DFT results

We ran rVV10 on Nd3Ga3Ge2O10S3 (space group P-62c) and found that its volume is 16 Å³ per atom.
When cubic perovskite O3SrTi is calculated with LAK, the elastic constant C33 is 341 GPa, the elastic constant C44 is 123 GPa and the elastic constant C66 is 123 GPa. As measured, O3SrTi (Pm-3m) has a C44 of 127 GPa (cubic).
We ran HSEsol on monoclinic CuO (space group C2/c) and found that its highest phonon at Γ with LO-TO splitting is 698 cm⁻¹.
We ran PBE+U on cubic CoSe2 and found that its longitudinal speed of sound is 4.35 km/s, its transverse speed of sound is 2.45 km/s and its Debye temperature is 310 K. Experimentally, it has a Debye temperature of 345 K (calorimetric, low-temperature specific heat).
When cadmium ferrite (CdFe2O4) (structure from r2SCAN with a Hubbard U correction) is calculated with CAM-B3LYP, the calculated least direct gap is 6.56 eV. As measured, CdFe2O4 (alloy, Fd-3m) has a smallest direct gap of 2.1 eV (film, 130 nm, optical absorption).
We ran revTPSS on zinc-blende AsGa and found that its lattice constant a is 5.675 Å. In experiments on it, a = 5.654 Å (zincblende).
When tetragonal Br5CsPb2 (space group I4/mcm) is calculated with HSEsol, the lattice constant a is 8.379 Å and the lattice constant c is 15.395 Å. Experimentally, it has a = 8.476, c = 15.197 Å (powder XRD).
We ran B3LYP on wurtz-stannite CdGeLi2S4 (geometry: r2SCAN) and found that its calculated band gap is 3.8 eV. Measurements on it find a band gap of 3.15 eV.